Relaxed structures from a DFT study of interstitial Cr in Bi2Te3 (R-3m)

They can include metastable forms and reference structures, such as a clean host or a free molecule. Learned potentials proposed many of the starting structures, and made any amorphous part.

A periodic cell (20 Bi, 1 Cr and 30 Te atoms, charge -4, net moment 2 μB), relaxed in HSE06 with forces of up to 0.15 eV/Å left:
51
Lattice="-10.9873 3.8061 0 -2.1975 6.3435 -10.4599 -2.1975 -8.8809 -10.4599" pbc="T T T"
Bi -8.835 0.032 -18.937
Bi -13.27 -0.05 -18.809
Te -13.251 2.583 -17.3
Te -11.024 -1.312 -17.175
Te -6.617 -1.191 -17.236
Te -13.218 -2.557 -14.356
Te -8.826 -2.471 -14.397
Te -4.46 -2.42 -14.362
Te -6.561 1.363 -14.35
Te -11.095 1.467 -14.378
Te -8.853 5.137 -14.162
Te -13.057 5.093 -14.142
Bi -8.8 0.031 -12.696
Bi -13.186 0.17 -12.667
Bi -11.054 -3.814 -12.62
Bi -4.37 0.011 -12.574
Bi -6.696 -3.662 -12.549
Bi -6.53 3.782 -12.49
Bi -10.942 3.765 -12.366
Bi -13.14 7.516 -12.405
Te -6.786 -1.143 -10.768
Te -2.268 -1.392 -10.594
Te -11.021 -1.21 -10.633
Te -4.404 2.619 -10.58
Te -13.164 -5.025 -10.513
Te -8.829 -5.044 -10.517
Te -4.455 -4.941 -10.532
Te -8.691 2.496 -10.463
Te -11.025 6.278 -10.375
Te -6.565 6.332 -10.439
Bi -2.226 -6.295 -8.613
Bi -8.827 -2.566 -8.547
Bi -10.79 1.172 -8.374
Bi -8.696 4.938 -8.396
Bi -4.509 -2.172 -8.333
Bi -5.985 0.56 -8.304
Bi -4.387 5.042 -8.304
Bi -2.614 0.869 -8.137
Te -6.677 -3.78 -6.786
Te -8.663 -0.146 -6.781
Te -6.537 3.788 -6.692
Te -1.817 -4.066 -6.576
Te -10.821 3.557 -6.583
Te -2.208 3.919 -6.562
Cr -2.611 -1.488 -6.365
Te -4.395 0.422 -5.802
Te -8.698 2.523 -3.749
Te -2.099 -1.272 -3.647
Te -4.41 2.705 -3.637
Bi -6.658 1.223 -1.929
Bi -2.179 1.536 -1.922

A periodic cell (20 Bi, 1 Cr and 30 Te atoms, charge -3, net moment 1 μB), relaxed in HSE06 with forces of up to 0.10 eV/Å left:
51
Lattice="-10.9873 3.8061 0 -2.1975 6.3435 -10.4599 -2.1975 -8.8809 -10.4599" pbc="T T T"
Bi -13.225 -0.01 -18.864
Bi -8.828 0.055 -18.924
Te -13.235 2.561 -17.26
Te -6.658 -1.273 -17.221
Te -11.002 -1.24 -17.174
Te -13.2 -2.453 -14.314
Te -8.81 -2.467 -14.319
Te -4.434 -2.458 -14.342
Te -11.009 1.385 -14.33
Te -6.597 1.304 -14.233
Te -13.087 5.014 -14.239
Te -8.722 5.078 -14.165
Bi -6.654 -3.781 -12.568
Bi -11.055 -3.669 -12.554
Bi -13.193 0.166 -12.587
Bi -13.116 7.523 -12.603
Bi -4.374 -0.069 -12.513
Bi -8.77 -0.011 -12.548
Bi -10.939 3.763 -12.467
Bi -6.583 3.745 -12.378
Te -4.412 -4.993 -10.558
Te -11.05 -1.302 -10.589
Te -6.645 -1.22 -10.579
Te -8.812 -5.013 -10.521
Te -2.218 -1.307 -10.508
Te -6.595 6.342 -10.456
Te -4.35 2.495 -10.419
Te -10.97 6.327 -10.447
Te -8.774 2.446 -10.349
Bi -2.26 -6.445 -8.583
Bi -6.504 1.122 -8.455
Bi -8.784 -2.5 -8.44
Bi -4.295 -2.422 -8.35
Bi -8.795 5.026 -8.418
Bi -4.402 5.022 -8.395
Bi -11.159 1.047 -8.238
Bi -2.141 1.141 -8.229
Te -6.592 -3.775 -6.743
Te -6.609 3.716 -6.734
Te -8.787 -0.047 -6.647
Te -2.2 3.997 -6.588
Cr -2.213 -1.487 -6.489
Te -2.102 -4.2 -6.423
Te -10.956 4.001 -6.403
Te -4.31 0.308 -6.294
Te -8.764 2.465 -3.846
Te -4.396 2.617 -3.832
Te -2.189 -1.309 -3.692
Bi -6.629 1.263 -2.053
Bi -2.197 1.491 -2.026
Te -0.019 0.013 -0.058

A periodic cell (20 Bi, 1 Cr and 30 Te atoms, charge -1, net moment 3 μB), relaxed in HSE06:
51
Lattice="-10.9873 3.8061 0 -2.1975 6.3435 -10.4599 -2.1975 -8.8809 -10.4599" pbc="T T T"
Bi -8.782 -0.059 -18.858
Bi -13.168 -0.016 -18.901
Te -10.99 -1.317 -17.165
Te -13.205 2.491 -17.171
Te -6.619 -1.329 -17.144
Te -6.576 1.289 -14.252
Te -13.156 -2.497 -14.245
Te -8.773 -2.512 -14.242
Te -4.375 -2.511 -14.224
Te -10.969 1.312 -14.23
Te -13.152 5.088 -14.224
Bi -10.98 -3.791 -12.506
Bi -6.599 -3.801 -12.527
Bi -13.19 0.005 -12.523
Bi -8.775 0.021 -12.515
Bi -4.406 0.028 -12.504
Bi -10.995 3.778 -12.485
Bi -13.184 7.585 -12.539
Bi -6.555 3.95 -12.436
Te -4.413 -5.152 -10.516
Te -8.777 -5.078 -10.469
Te -10.974 -1.284 -10.452
Te -2.216 -1.28 -10.465
Te -8.767 2.524 -10.462
Te -4.397 2.529 -10.469
Te -10.995 6.348 -10.476
Te -2.198 6.335 -10.464
Te -6.589 -1.268 -10.45
Te -6.577 6.383 -10.442
Bi -2.213 -6.425 -8.444
Bi -4.418 -2.681 -8.446
Bi -8.774 -2.544 -8.413
Bi -6.568 1.218 -8.389
Bi -10.976 1.262 -8.429
Bi -2.206 1.258 -8.366
Bi -8.797 5.053 -8.413
Bi -4.391 5.054 -8.4
Te -2.201 -3.893 -6.686
Te -8.818 -0.04 -6.693
Te -11.005 3.748 -6.683
Te -6.627 3.766 -6.706
Te -2.188 3.791 -6.691
Te -6.607 -3.737 -6.554
Te -4.407 0.218 -6.502
Cr -4.367 -2.423 -5.367
Te -2.168 -1.313 -3.888
Te -6.578 -1.24 -3.822
Te -8.763 2.567 -3.768
Te -4.388 2.592 -3.806
Bi -6.568 1.297 -2.063
Bi -2.222 1.38 -2.043

A periodic cell (20 Bi, 1 Cr and 30 Te atoms, charge -4, net moment 2 μB), relaxed in HSE06:
51
Lattice="-10.9873 3.8061 0 -2.1975 6.3435 -10.4599 -2.1975 -8.8809 -10.4599" pbc="T T T"
Te -15.359 1.264 -20.887
Bi -13.189 -0.057 -18.876
Bi -8.793 -0.03 -18.875
Te -10.936 -1.319 -17.151
Te -6.611 -1.297 -17.154
Te -13.246 2.521 -17.153
Te -13.156 -2.659 -14.378
Te -11.064 1.341 -14.291
Te -6.592 1.333 -14.254
Te -8.757 -2.51 -14.247
Te -4.401 -2.498 -14.231
Te -13.171 5.122 -14.23
Bi -13.207 0.002 -12.58
Bi -6.6 -3.802 -12.515
Bi -10.983 -3.747 -12.518
Bi -8.789 0.055 -12.507
Bi -4.426 0.052 -12.518
Bi -11.003 3.781 -12.54
Bi -13.185 7.641 -12.489
Bi -6.56 3.993 -12.435
Te -8.787 -5.108 -10.486
Te -4.393 -5.126 -10.535
Te -10.986 -1.253 -10.467
Te -2.231 -1.329 -10.49
Te -6.635 -1.243 -10.47
Te -8.746 2.532 -10.48
Te -4.382 2.523 -10.44
Te -10.993 6.336 -10.432
Te -6.544 6.384 -10.415
Bi -8.813 -2.613 -8.463
Bi -4.456 -2.641 -8.456
Bi -2.205 -6.385 -8.415
Bi -2.21 1.134 -8.415
Bi -6.559 1.172 -8.354
Bi -10.971 1.337 -8.365
Bi -8.78 5.046 -8.374
Bi -4.37 5.026 -8.362
Te -8.831 -0.067 -6.702
Te -6.601 3.745 -6.653
Te -2.166 3.75 -6.674
Te -2.161 -3.808 -6.644
Te -6.592 -3.739 -6.542
Te -10.93 3.813 -6.538
Te -4.364 0.239 -6.401
Cr -4.377 -2.409 -5.386
Te -6.645 -1.312 -3.962
Te -2.17 -1.293 -3.94
Te -4.393 2.558 -3.807
Te -8.735 2.561 -3.733
Bi -6.557 1.232 -2.09
Bi -2.18 1.358 -2.071

A periodic cell (20 Bi, 1 Cr and 30 Te atoms, charge +2, net moment 4 μB), relaxed in DD-RSH-CAM:
51
Lattice="-10.9873 3.8061 0 -2.1975 6.3435 -10.4599 -2.1975 -8.8809 -10.4599" pbc="T T T"
Bi -13.166 -0.007 -18.877
Bi -8.765 -0.035 -18.846
Te -13.216 2.516 -17.157
Te -10.992 -1.281 -17.1
Te -6.62 -1.324 -17.099
Te -13.175 -2.485 -14.303
Te -8.795 -2.462 -14.298
Te -4.37 -2.441 -14.299
Te -10.977 1.327 -14.321
Te -13.14 5.123 -14.289
Te -8.675 5.105 -14.224
Te -6.59 1.324 -14.139
Bi -6.59 -3.737 -12.582
Bi -13.212 0.037 -12.598
Bi -10.969 3.781 -12.578
Bi -11 -3.756 -12.525
Bi -8.882 0.002 -12.533
Bi -4.337 0.027 -12.492
Bi -13.105 7.55 -12.517
Bi -6.566 3.832 -12.295
Te -8.769 -5.055 -10.5
Te -4.403 -5.09 -10.534
Te -6.626 -1.222 -10.516
Te -13.137 2.561 -10.517
Te -10.95 6.365 -10.497
Te -2.211 -8.86 -10.444
Te -11.02 -1.249 -10.444
Te -4.354 2.532 -10.425
Te -8.832 2.553 -10.423
Te -6.578 6.397 -10.409
Bi -4.415 -2.523 -8.647
Bi -2.253 -6.468 -8.474
Bi -8.864 -2.433 -8.426
Bi -10.999 1.335 -8.362
Bi -6.642 1.284 -8.449
Bi -2.1 1.307 -8.408
Bi -4.389 5.048 -8.36
Bi -8.756 5.079 -8.345
Te -4.393 -0.016 -6.802
Te -6.583 -3.77 -6.716
Te -2.307 -3.8 -6.717
Te -8.826 -0.008 -6.652
Te -10.991 3.788 -6.62
Te -6.61 3.752 -6.643
Te -2.185 3.772 -6.644
Cr -4.396 -2.522 -5.24
Te -2.202 -1.267 -3.766
Te -8.752 2.601 -3.785
Te -4.36 2.634 -3.842
Bi -2.216 1.343 -2.098
Bi -6.531 1.436 -2.008

A periodic cell (20 Bi, 1 Cr and 30 Te atoms, charge +1, net moment 5 μB), relaxed in DD-RSH-CAM:
51
Lattice="-10.9873 3.8061 0 -2.1975 6.3435 -10.4599 -2.1975 -8.8809 -10.4599" pbc="T T T"
Bi -13.173 0.001 -18.875
Bi -8.778 -0.018 -18.853
Te -10.996 -1.283 -17.11
Te -6.616 -1.306 -17.109
Te -13.216 2.516 -17.149
Te -13.169 -2.481 -14.292
Te -8.786 -2.462 -14.288
Te -4.371 -2.449 -14.289
Te -10.978 1.336 -14.302
Te -13.147 5.14 -14.276
Te -6.582 1.334 -14.202
Te -8.748 5.135 -14.21
Bi -6.592 -3.75 -12.566
Bi -13.197 0.033 -12.575
Bi -10.989 3.819 -12.551
Bi -10.993 -3.765 -12.527
Bi -8.852 0.021 -12.536
Bi -4.353 0.035 -12.509
Bi -13.132 7.606 -12.51
Bi -6.573 3.846 -12.359
Te -13.183 -5.06 -10.46
Te -4.399 -5.072 -10.509
Te -8.785 -5.047 -10.484
Te -11.01 -1.243 -10.465
Te -6.614 -1.233 -10.5
Te -13.166 2.557 -10.495
Te -10.959 6.359 -10.476
Te -4.365 2.543 -10.443
Te -8.802 2.558 -10.445
Te -6.581 6.38 -10.435
Bi -4.409 -2.539 -8.583
Bi -2.225 -6.411 -8.449
Bi -8.838 -2.488 -8.433
Bi -10.977 1.296 -8.389
Bi -6.626 1.274 -8.431
Bi -2.13 1.288 -8.405
Bi -8.771 5.083 -8.367
Bi -4.387 5.06 -8.375
Te -6.617 -3.802 -6.704
Te -2.234 -3.826 -6.731
Te -8.819 -0.023 -6.663
Te -4.401 -0.028 -6.74
Te -6.61 3.758 -6.654
Te -2.193 3.772 -6.654
Te -10.991 3.778 -6.64
Cr -4.398 -2.523 -5.241
Te -2.17 -1.234 -3.778
Te -8.752 2.602 -3.792
Te -4.364 2.617 -3.832
Bi -2.203 1.326 -2.091
Bi -6.558 1.379 -2.033

A periodic cell (20 Bi, 1 Cr and 30 Te atoms, net moment 4 μB), relaxed in DD-RSH-CAM:
51
Lattice="-10.9873 3.8061 0 -2.1975 6.3435 -10.4599 -2.1975 -8.8809 -10.4599" pbc="T T T"
Bi -8.794 -0.079 -18.875
Bi -13.186 -0.013 -18.884
Te -8.825 2.461 -17.153
Te -11.013 -1.307 -17.119
Te -6.623 -1.317 -17.103
Te -13.203 2.489 -17.139
Te -13.162 -2.482 -14.293
Te -8.778 -2.484 -14.267
Te -4.37 -2.487 -14.267
Te -10.959 1.309 -14.254
Te -13.148 5.085 -14.252
Te -6.575 1.288 -14.225
Te -8.774 5.132 -14.213
Bi -6.592 -3.801 -12.555
Bi -13.184 0.014 -12.556
Bi -10.999 -3.787 -12.527
Bi -8.804 -0.003 -12.492
Bi -4.369 0.005 -12.479
Bi -10.99 3.794 -12.484
Bi -13.171 7.579 -12.543
Bi -6.55 3.826 -12.443
Te -8.786 -5.055 -10.475
Te -4.398 -5.117 -10.505
Te -10.996 -1.277 -10.453
Te -2.2 -1.277 -10.452
Te -10.979 6.346 -10.475
Te -6.584 6.347 -10.458
Te -6.587 -1.264 -10.448
Te -8.787 2.541 -10.442
Te -4.376 2.531 -10.447
Bi -4.385 -2.641 -8.496
Bi -2.212 -6.437 -8.437
Bi -8.808 -2.518 -8.418
Bi -6.579 1.246 -8.386
Bi -10.959 1.267 -8.399
Bi -2.182 1.262 -8.355
Bi -8.794 5.06 -8.39
Bi -4.391 5.051 -8.39
Te -2.178 -3.906 -6.706
Te -6.623 3.769 -6.664
Te -8.806 -0.039 -6.643
Te -11.004 3.748 -6.631
Te -2.195 3.798 -6.649
Te -4.41 0.195 -6.541
Cr -4.403 -2.446 -5.398
Te -4.382 2.606 -3.856
Te -2.171 -1.292 -3.832
Te -8.764 2.579 -3.804
Bi -2.214 1.389 -2.063
Bi -6.574 1.344 -2.038
Te -0.006 -0.009 -0.014

A periodic cell (20 Bi, 1 Cr and 30 Te atoms, charge +4, net moment 2 μB), relaxed in DD-RSH-CAM with forces of up to 0.11 eV/Å left:
51
Lattice="-10.9873 3.8061 0 -2.1975 6.3435 -10.4599 -2.1975 -8.8809 -10.4599" pbc="T T T"
Te -4.408 -2.529 -20.889
Bi -13.154 -0.018 -18.859
Bi -8.755 -0.047 -18.808
Te -13.195 2.51 -17.153
Te -10.982 -1.289 -17.068
Te -6.597 -1.339 -17.088
Te -13.185 -2.514 -14.316
Te -8.809 -2.475 -14.308
Te -4.385 -2.457 -14.321
Te -11.008 1.294 -14.334
Te -13.127 5.094 -14.298
Te -6.586 1.407 -14.182
Te -8.668 5.056 -14.235
Bi -6.606 -3.738 -12.595
Bi -13.25 0.01 -12.632
Bi -8.923 -0.007 -12.55
Bi -10.99 3.747 -12.588
Bi -11.012 -3.788 -12.526
Bi -4.308 0.017 -12.495
Bi -13.098 7.502 -12.494
Bi -6.574 3.842 -12.243
Te -8.769 -5.085 -10.501
Te -4.417 -5.136 -10.545
Te -10.996 -1.258 -10.454
Te -6.609 -1.237 -10.52
Te -13.151 2.556 -10.537
Te -10.972 6.332 -10.473
Te -8.817 2.521 -10.386
Te -4.369 2.508 -10.405
Te -6.567 6.404 -10.385
Bi -4.405 -2.558 -8.671
Bi -2.24 -6.507 -8.473
Bi -8.876 -2.423 -8.445
Bi -6.671 1.253 -8.436
Bi -2.056 1.278 -8.381
Bi -10.977 1.331 -8.332
Bi -4.377 5.004 -8.334
Bi -8.721 5.067 -8.299
Te -2.309 -3.793 -6.691
Te -6.553 -3.742 -6.684
Te -4.393 -0.144 -6.745
Te -8.838 -0.022 -6.633
Te -6.596 3.727 -6.608
Te -2.173 3.747 -6.62
Te -10.961 3.783 -6.591
Cr -4.39 -2.544 -5.226
Te -2.235 -1.333 -3.78
Te -8.775 2.566 -3.778
Te -4.383 2.608 -3.835
Bi -2.223 1.331 -2.1
Bi -6.545 1.434 -1.995

A periodic cell (20 Bi, 1 Cr and 30 Te atoms, charge -4), relaxed in DD-RSH-CAM:
51
Lattice="-10.9873 3.8061 0 -2.1975 6.3435 -10.4599 -2.1975 -8.8809 -10.4599" pbc="T T T"
Bi -8.797 0.124 -18.88
Bi -13.251 -0.056 -18.812
Te -13.277 2.573 -17.276
Te -6.616 -1.199 -17.187
Te -11.004 -1.275 -17.121
Te -4.504 -2.477 -14.472
Te -13.214 -2.613 -14.387
Te -8.847 -2.481 -14.411
Te -11.084 1.442 -14.426
Te -6.644 1.408 -14.369
Te -13.047 5.11 -14.245
Te -8.762 5.093 -14.192
Bi -13.245 0.057 -12.78
Bi -8.835 0.027 -12.68
Bi -4.43 -0.001 -12.69
Bi -6.703 -3.702 -12.59
Bi -11.032 -3.743 -12.529
Bi -13.109 7.511 -12.471
Bi -6.59 3.748 -12.357
Bi -10.923 3.778 -12.445
Te -2.324 -1.437 -10.767
Te -6.749 -1.162 -10.752
Te -4.443 -4.944 -10.559
Te -11.066 -1.191 -10.64
Te -13.18 -5.042 -10.481
Te -8.831 -5.041 -10.509
Te -4.36 2.494 -10.523
Te -8.743 2.488 -10.434
Te -6.565 6.296 -10.363
Te -11.01 6.225 -10.341
Bi -2.248 -6.279 -8.59
Bi -8.82 -2.471 -8.508
Bi -4.266 -2.001 -8.382
Bi -6.107 0.727 -8.307
Bi -2.351 0.724 -8.291
Bi -11.217 1.477 -8.276
Bi -8.742 4.984 -8.305
Bi -4.392 4.995 -8.299
Te -6.638 -3.707 -6.79
Te -8.68 -0.056 -6.773
Te -6.544 3.694 -6.665
Te -2.201 3.719 -6.642
Te -1.954 -4.044 -6.462
Cr -2.255 -1.327 -6.46
Te -10.789 3.723 -6.162
Te -4.344 0.278 -5.846
Te -2.13 -1.292 -3.677
Te -8.682 2.49 -3.748
Te -4.422 2.615 -3.69
Bi -6.622 1.213 -1.929
Bi -2.211 1.439 -1.934

A periodic cell (20 Bi, 1 Cr and 30 Te atoms, charge -4, net moment 4 μB), relaxed in DD-RSH-CAM:
51
Lattice="-10.9873 3.8061 0 -2.1975 6.3435 -10.4599 -2.1975 -8.8809 -10.4599" pbc="T T T"
Bi -13.231 -0.006 -18.855
Bi -8.847 0.074 -18.936
Te -6.647 -1.171 -17.251
Te -13.315 2.624 -17.336
Te -10.981 -1.217 -17.143
Te -8.873 -2.412 -14.453
Te -4.527 -2.401 -14.535
Te -11.16 1.526 -14.492
Te -13.205 -2.526 -14.406
Te -6.674 1.478 -14.366
Te -12.987 5.107 -14.181
Te -8.629 5.066 -14.099
Bi -8.883 0.094 -12.767
Bi -13.293 0.192 -12.791
Bi -4.415 -0.008 -12.694
Bi -11.047 -3.718 -12.566
Bi -6.732 -3.651 -12.617
Bi -10.909 3.731 -12.404
Bi -6.521 3.732 -12.271
Bi -13.058 7.422 -12.316
Te -6.848 -1.087 -10.878
Te -2.389 -1.358 -10.757
Te -4.483 -4.95 -10.656
Te -11.128 -1.093 -10.669
Te -8.833 -4.967 -10.574
Te -13.18 -5.028 -10.544
Te -4.234 2.4 -10.351
Te -6.512 6.325 -10.408
Te -8.747 2.486 -10.322
Te -10.9 6.225 -10.335
Bi -2.285 -6.29 -8.681
Bi -8.936 -2.414 -8.577
Bi -4.692 -2.32 -8.431
Bi -6.136 0.485 -8.264
Bi -8.578 4.955 -8.289
Bi -4.344 4.966 -8.337
Bi -11.2 1.639 -8.24
Bi -1.889 0.707 -8.093
Te -6.798 -3.738 -6.83
Te -1.701 -4.177 -6.557
Te -8.547 -0.176 -6.645
Te -6.453 3.738 -6.616
Te -2.125 3.866 -6.627
Te -10.671 3.791 -6.231
Cr -3.249 -2.037 -6.011
Te -4.093 0.501 -6.031
Te -8.69 2.511 -3.708
Te -4.425 2.689 -3.727
Te -2.057 -1.383 -3.574
Bi -6.56 1.211 -1.959
Bi -2.185 1.499 -2.017

A periodic cell (20 Bi, 1 Cr and 30 Te atoms, charge -3, net moment 3 μB), relaxed in DD-RSH-CAM:
51
Lattice="-10.9873 3.8061 0 -2.1975 6.3435 -10.4599 -2.1975 -8.8809 -10.4599" pbc="T T T"
Bi -8.814 0.027 -18.887
Bi -13.184 -0.008 -18.85
Te -6.639 -1.317 -17.17
Te -13.242 2.534 -17.193
Te -10.981 -1.241 -17.105
Te -4.428 -2.511 -14.407
Te -11.017 1.364 -14.36
Te -8.795 -2.472 -14.329
Te -13.186 -2.429 -14.333
Te -6.593 1.292 -14.26
Te -13.139 5.02 -14.296
Te -8.74 5.093 -14.212
Bi -6.621 -3.788 -12.592
Bi -11.033 -3.685 -12.55
Bi -8.778 0.002 -12.554
Bi -13.206 0.164 -12.565
Bi -13.112 7.533 -12.585
Bi -4.375 -0.069 -12.54
Bi -10.985 3.762 -12.486
Bi -6.607 3.762 -12.408
Te -8.806 -5.028 -10.496
Te -4.408 -4.987 -10.517
Te -11.037 -1.287 -10.544
Te -6.621 -1.257 -10.535
Te -6.569 6.341 -10.458
Te -2.212 -1.266 -10.436
Te -8.818 2.461 -10.372
Te -4.362 2.477 -10.44
Te -10.962 6.322 -10.438
Bi -2.251 -6.48 -8.572
Bi -6.552 1.126 -8.462
Bi -8.804 -2.518 -8.425
Bi -4.402 5.003 -8.392
Bi -8.763 5.052 -8.395
Bi -4.387 -2.492 -8.347
Bi -11.086 1.103 -8.289
Bi -2.14 1.296 -8.27
Te -6.608 -3.807 -6.671
Te -6.608 3.721 -6.694
Te -8.788 -0.064 -6.609
Te -2.17 -4.162 -6.523
Cr -2.205 -1.394 -6.487
Te -2.191 3.958 -6.525
Te -10.901 4.028 -6.418
Te -4.389 0.311 -6.341
Te -8.763 2.491 -3.874
Te -4.372 2.578 -3.882
Te -2.193 -1.28 -3.665
Bi -6.601 1.273 -2.099
Bi -2.178 1.474 -2.036
Te -10.982 3.771 -0.068

A periodic cell (20 Bi, 1 Cr and 30 Te atoms, charge -1, net moment 3 μB), relaxed in DD-RSH-CAM:
51
Lattice="-10.9873 3.8061 0 -2.1975 6.3435 -10.4599 -2.1975 -8.8809 -10.4599" pbc="T T T"
Bi -8.782 -0.054 -18.851
Bi -13.17 -0.014 -18.889
Te -10.994 -1.315 -17.133
Te -6.62 -1.32 -17.107
Te -13.212 2.495 -17.141
Te -8.825 2.583 -17.021
Te -13.155 -2.501 -14.278
Te -8.771 -2.512 -14.271
Te -4.375 -2.507 -14.253
Te -10.969 1.313 -14.255
Te -6.57 1.273 -14.254
Te -13.152 5.091 -14.249
Bi -10.983 -3.792 -12.518
Bi -6.595 -3.809 -12.543
Bi -13.193 0.002 -12.536
Bi -8.784 0.012 -12.519
Bi -4.397 0.021 -12.502
Bi -10.999 3.783 -12.491
Bi -13.174 7.59 -12.538
Bi -6.558 3.937 -12.439
Te -8.777 -5.073 -10.469
Te -4.414 -5.129 -10.504
Te -10.985 -1.285 -10.456
Te -6.592 -1.276 -10.453
Te -2.213 -1.289 -10.463
Te -8.769 2.533 -10.463
Te -4.395 2.537 -10.465
Te -10.985 6.349 -10.473
Te -2.2 6.335 -10.464
Te -6.575 6.386 -10.438
Bi -4.415 -2.659 -8.452
Bi -2.217 -6.42 -8.438
Bi -8.787 -2.546 -8.413
Bi -6.577 1.222 -8.396
Bi -10.971 1.26 -8.422
Bi -2.198 1.264 -8.369
Bi -8.793 5.054 -8.397
Bi -4.393 5.06 -8.386
Te -2.184 -3.891 -6.674
Te -8.817 -0.041 -6.667
Te -11.007 3.747 -6.658
Te -6.625 3.762 -6.673
Te -2.19 3.789 -6.662
Te -4.41 0.206 -6.514
Cr -4.367 -2.439 -5.35
Te -2.145 -1.294 -3.883
Te -6.599 -1.237 -3.829
Te -8.759 2.568 -3.797
Te -4.383 2.576 -3.848
Bi -6.564 1.302 -2.07
Bi -2.218 1.375 -2.052

A periodic cell (20 Bi, 1 Cr and 30 Te atoms, charge -4, net moment 2 μB), relaxed in DD-RSH-CAM with forces of up to 0.11 eV/Å left:
51
Lattice="-10.9873 3.8061 0 -2.1975 6.3435 -10.4599 -2.1975 -8.8809 -10.4599" pbc="T T T"
Te -15.369 1.272 -20.882
Bi -8.775 -0.041 -18.857
Bi -13.185 -0.046 -18.847
Te -10.935 -1.317 -17.076
Te -6.594 -1.309 -17.061
Te -13.218 2.503 -17.09
Te -8.821 2.554 -16.995
Te -13.178 -2.62 -14.424
Te -8.78 -2.497 -14.295
Te -4.402 -2.492 -14.311
Te -11.055 1.327 -14.344
Te -6.608 1.309 -14.293
Te -13.185 5.144 -14.302
Bi -6.593 -3.818 -12.554
Bi -13.216 -0.012 -12.599
Bi -11.008 3.782 -12.564
Bi -10.993 -3.754 -12.53
Bi -8.812 0.047 -12.511
Bi -4.395 0.041 -12.532
Bi -6.564 3.959 -12.465
Bi -13.174 7.659 -12.503
Te -8.781 -5.102 -10.479
Te -4.391 -5.118 -10.528
Te -11.001 -1.256 -10.459
Te -6.622 -1.25 -10.475
Te -2.224 -1.316 -10.498
Te -8.77 2.551 -10.477
Te -4.373 2.528 -10.439
Te -10.985 6.337 -10.438
Te -6.553 6.364 -10.417
Bi -4.422 -2.653 -8.463
Bi -8.813 -2.597 -8.455
Bi -2.211 -6.387 -8.382
Bi -6.582 1.209 -8.364
Bi -2.183 1.162 -8.393
Bi -10.982 1.349 -8.338
Bi -4.372 5.038 -8.338
Bi -8.782 5.055 -8.342
Te -2.128 -3.822 -6.575
Te -8.819 -0.072 -6.64
Te -6.587 3.735 -6.586
Te -2.161 3.738 -6.606
Te -10.929 3.815 -6.464
Te -4.375 0.191 -6.437
Cr -4.389 -2.446 -5.39
Te -6.655 -1.268 -3.981
Te -2.162 -1.266 -3.965
Te -4.391 2.562 -3.893
Te -8.745 2.582 -3.803
Bi -6.551 1.249 -2.103
Bi -2.182 1.346 -2.084

A periodic cell (20 Bi and 30 Te atoms), relaxed in HSE06 with forces of up to 0.16 eV/Å left:
50
Lattice="-10.9873 3.8061 0 -2.1975 6.3435 -10.4599 -2.1975 -8.8809 -10.4599" pbc="T T T"
Bi -13.182 -0.018 -18.895
Bi -8.776 -0.019 -18.879
Te -10.996 -1.319 -17.167
Te -6.598 -1.314 -17.155
Te -13.187 2.488 -17.152
Te -13.152 -2.494 -14.253
Te -10.953 1.307 -14.253
Te -6.565 1.309 -14.252
Te -13.16 5.124 -14.255
Te -8.753 -2.499 -14.241
Te -4.361 -2.496 -14.246
Bi -10.967 -3.78 -12.526
Bi -6.571 -3.772 -12.503
Bi -13.169 0.011 -12.525
Bi -8.781 0.026 -12.522
Bi -4.381 0.022 -12.533
Bi -10.98 3.825 -12.536
Bi -6.599 3.826 -12.528
Bi -13.175 7.645 -12.531
Te -8.778 -5.076 -10.474
Te -4.377 -5.071 -10.465
Te -10.973 -1.274 -10.472
Te -6.587 -1.272 -10.482
Te -13.173 2.538 -10.477
Te -8.783 2.537 -10.491
Te -4.393 2.541 -10.475
Te -10.979 6.348 -10.483
Te -6.586 6.347 -10.488
Bi -2.178 -6.358 -8.401
Bi -8.776 -2.556 -8.424
Bi -4.383 -2.569 -8.445
Bi -10.975 1.259 -8.421
Bi -6.572 1.271 -8.389
Bi -2.204 1.255 -8.442
Bi -8.794 5.067 -8.439
Bi -4.382 5.064 -8.437
Te -6.596 -3.854 -6.701
Te -2.201 -3.843 -6.695
Te -8.798 -0.043 -6.695
Te -4.418 -0.03 -6.715
Te -11.003 3.77 -6.709
Te -6.609 3.762 -6.703
Te -2.212 3.767 -6.71
Te -6.57 -1.224 -3.799
Te -2.174 -1.222 -3.802
Te -8.765 2.587 -3.797
Te -4.365 2.582 -3.793
Bi -6.58 1.295 -2.076
Bi -2.197 1.284 -2.086
Te -10.98 3.804 -0.008

A periodic cell (20 Bi and 30 Te atoms), relaxed in DD-RSH-CAM with forces of up to 0.27 eV/Å left:
50
Lattice="-10.9873 3.8061 0 -2.1975 6.3435 -10.4599 -2.1975 -8.8809 -10.4599" pbc="T T T"
Bi -13.182 -0.055 -18.898
Bi -8.793 -0.06 -18.907
Te -11.002 -1.357 -17.164
Te -6.607 -1.349 -17.167
Te -13.205 2.462 -17.167
Te -13.156 -2.528 -14.318
Te -8.763 -2.518 -14.312
Te -4.372 -2.521 -14.318
Te -10.961 1.291 -14.319
Te -6.563 1.284 -14.308
Te -13.147 5.087 -14.305
Bi -10.973 -3.821 -12.569
Bi -6.582 -3.799 -12.557
Bi -13.174 -0.012 -12.58
Bi -8.785 -0.006 -12.579
Bi -4.381 -0.013 -12.574
Bi -13.171 7.59 -12.57
Bi -10.965 3.783 -12.547
Bi -6.583 3.786 -12.549
Te -8.786 -5.11 -10.509
Te -4.39 -5.118 -10.522
Te -10.986 -1.301 -10.519
Te -6.601 -1.295 -10.527
Te -13.182 2.495 -10.512
Te -8.775 2.498 -10.502
Te -4.382 2.497 -10.498
Te -10.977 6.303 -10.494
Te -6.581 6.301 -10.506
Bi -2.19 -6.4 -8.455
Bi -8.785 -2.592 -8.465
Bi -4.395 -2.619 -8.49
Bi -2.193 1.206 -8.459
Bi -8.784 5.007 -8.453
Bi -10.977 1.214 -8.439
Bi -6.554 1.219 -8.376
Bi -4.382 5.018 -8.446
Te -6.61 -3.892 -6.718
Te -2.216 -3.895 -6.718
Te -8.801 -0.093 -6.695
Te -4.426 -0.11 -6.736
Te -11.003 3.719 -6.7
Te -6.595 3.729 -6.676
Te -2.21 3.715 -6.705
Te -8.755 2.542 -3.851
Te -6.561 -1.263 -3.842
Te -2.161 -1.266 -3.848
Te -4.365 2.554 -3.847
Bi -2.187 1.245 -2.119
Bi -6.567 1.254 -2.117
Te -10.979 3.767 -0.048
